Ba4In2Te2Se5 (space group P4/mbm) by HSE06 → calculated least direct gap 2.75 eV, calculated band gap with spin-orbit coupling 2.53 eV
skippenite (Bi2TeSe2) (space group R-3m) by HSE06+D3 → calculated least direct gap 1.04 eV, calculated band gap with spin-orbit coupling 0.11 eV, density 8.07 g/cm³, energy above competing phases 39 meV/atom [lab value: density = 7.94 g/cm³ (skippenite, calculated from X-ray cell); Bi2TeSe2 (alloy, R-3m): band gap = 0.25 eV (ARPES at 10-80 K)]
monoclinic CdZn2O3 (space group Cc) by HSE06 → calculated least direct gap 1.73 eV
PrInTe2 (space group R-3m) by HSE06 (remark: 4f levels left out) → calculated least direct gap 1.14 eV
YSeF (space group P63/mmc) by HSE06 → calculated least direct gap 3.59 eV
orthorhombic BaPbTi2O6 (space group Amm2) by HSE06 → calculated least direct gap 3.16 eV, calculated band gap with spin-orbit coupling 3.14 eV
Ag2CdSiSe4 (space group I-42m) by HSE06 → calculated least direct gap 1.46 eV
orthorhombic Sr2Ga2O5 (space group Pbam) by HSE06 → calculated least direct gap 3.51 eV
monoclinic Ba3Ca2Si2N6 (space group C2/c) by r2SCAN → calculated least direct gap 2.14 eV
rhombohedral K2Ta4O11 (space group R-3c) by HSE06 → calculated least direct gap 5.05 eV, calculated band gap with spin-orbit coupling 4.76 eV
K3SnSe3 (space group P21/c) by HSE06 → calculated least direct gap 2.54 eV, calculated band gap with spin-orbit coupling 2.51 eV
chalcopyrite copper gallium telluride (space group I-42d) by HSE06 → calculated least direct gap 1.32 eV [lab value: band gap = 1.23 eV (chalcopyrite)]
rhombohedral SrSn2P2 (space group R-3m) by HSE06 → calculated least direct gap 0.23 eV
monoclinic ordered PbBr0.5Cl1.5 (space group C2/m) by HSE06 → calculated least direct gap 4.06 eV
Ca2V2O7 (space group C2/m) by HSE06 → calculated least direct gap 4.94 eV [lab value: Ca2V2O7 (P-1): band gap = 2.67 eV (powder, UV-visible absorption edge)]
tetragonal cobalt thiogallate (space group I-4) by HSE06 → calculated least direct gap 3.21 eV
monoclinic RhSbAs (space group P21/c) by HSE06 → calculated least direct gap 0.74 eV, calculated band gap with spin-orbit coupling 0.59 eV [lab value: band gap = 0.4 eV (ceramic, 300 to 500 K, thermal gap, approximate, resistivity vs temperature)]
monoclinic Bi2O2(SO4) (space group C2/c) by HSE06 → calculated least direct gap 4.33 eV, calculated band gap with spin-orbit coupling 3.37 eV
LiCaGaF6 (space group P-31c) by HSE06 → calculated least direct gap 9.22 eV
tetragonal PrSeF (space group P4/nmm) by HSE06 (remark: 4f levels left out) → calculated least direct gap 1.74 eV
Mg4Sb2O9 (space group P-3c1) by HSE06 → calculated least direct gap 4.97 eV, calculated band gap with spin-orbit coupling 4.93 eV, density 5.00 g/cm³, energy above competing phases -15 meV/atom
zincblende gallium nitride (space group F-43m) by HSE06 → calculated least direct gap 3.05 eV, calculated band gap with spin-orbit coupling 3.04 eV [lab value: band gap = 3.3 eV (zincblende, 0 K, direct), band gap = 3.3 eV (zincblende, 0 K, direct)]
trigonal CaBeO2 (space group P3121) by HSE06 → calculated least direct gap 7.08 eV, density 3.22 g/cm³, energy above competing phases 28 meV/atom
orthorhombic MgHg2Se3 (space group Imm2) by HSE06 → calculated least direct gap 0.97 eV
CaGaO(BO3) (space group Ccc2) by HSE06 → calculated least direct gap 5.93 eV
tetragonal HgInAlSe4 (space group I-4) by HSE06 → calculated least direct gap 1.86 eV
monoclinic Al2TeSe2 (space group Cc) by HSE06 → calculated least direct gap 1.94 eV
La6WO12 (space group R-3) by HSE06 → calculated least direct gap 4.60 eV, calculated band gap with spin-orbit coupling 4.46 eV
wurtzite-stannite CZTS by r²SCANh → calculated least direct gap 1.13 eV, density 4.60 g/cm³, energy above competing phases 7 meV/atom [lab value: Cu2ZnSnS4 (tetragonal): density = 4.55 g/cm³ (calculated from X-ray cell)]
CuAlOSe (space group P4/nmm) by HSE06 → calculated least direct gap 0.81 eV, calculated band gap with spin-orbit coupling 0.60 eV
monoclinic Tl4Si5O12 (space group C2/c) by HSE06 → calculated least direct gap 4.16 eV
stannite Cu2CdSiTe4 (space group I-42m) by HSE06 → calculated least direct gap 1.32 eV, calculated band gap with spin-orbit coupling 1.10 eV, density 5.72 g/cm³, energy above competing phases -12 meV/atom [lab value: density = 5.8811 g/cm³ (tetragonal, calculated from X-ray cell)]